CrVO4-type thallic phosphate by r2SCAN → cell volume per atom 13.1 Å³/atom; vs observed: volume 12.73 Å³/atom (diffraction)
Re<sub>3</sub>Al<sub>2</sub> in I4/mmm by r2SCAN → cell volume per atom 14.2 Å³/atom
K<sub>2</sub>Pb<sub>2</sub>Te<sub>3</sub> in I2<sub>1</sub>3 by r2SCAN+rVV10 → cell volume per atom 35.4 Å³/atom
Rb<sub>3</sub>TlAsTe<sub>4</sub> in P3 by r2SCAN+rVV10 → cell volume per atom 39.5 Å³/atom
RbBe<sub>4</sub>Sb<sub>3</sub> in R-3m by r2SCAN → cell volume per atom 22.6 Å³/atom
MnPoO3 in Pnma by r2SCAN → cell volume per atom 12.9 Å³/atom
Ca<sub>2</sub>CdTeO<sub>6</sub> in P2<sub>1</sub>/c by r2SCANh → cell volume per atom 12.7 Å³/atom
FeVSiO<sub>5</sub> in C2/c by PBE+U → cell volume per atom 11.6 Å³/atom
PdSeO<sub>4</sub> (palladium(II) selenate) in C2/c by r2SCAN → cell volume per atom 15.3 Å³/atom
AgRhS<sub>2</sub> in R-3m by PBE → cell volume per atom 19.7 Å³/atom
gamma-calcium sulphate in P6<sub>4</sub>22 by r2SCAN → cell volume per atom 14.8 Å³/atom; vs observed: volume 14.72 Å³/atom (diffraction)
MgMnO<sub>3</sub> in R-3 by r2SCAN → cell volume per atom 9.6 Å³/atom
Ra<sub>3</sub>BaCo<sub>4</sub>O<sub>12</sub> in Pmm2 by r2SCAN → cell volume per atom 13.6 Å³/atom
CuZrCl<sub>6</sub> in C2 by r2SCAN → cell volume per atom 27.0 Å³/atom
BaCu<sub>2</sub>TiSe<sub>4</sub> in P2/c by HSEsol → cell volume per atom 26.0 Å³/atom
LaMgPd in P-62m by PBE → cell volume per atom 24.2 Å³/atom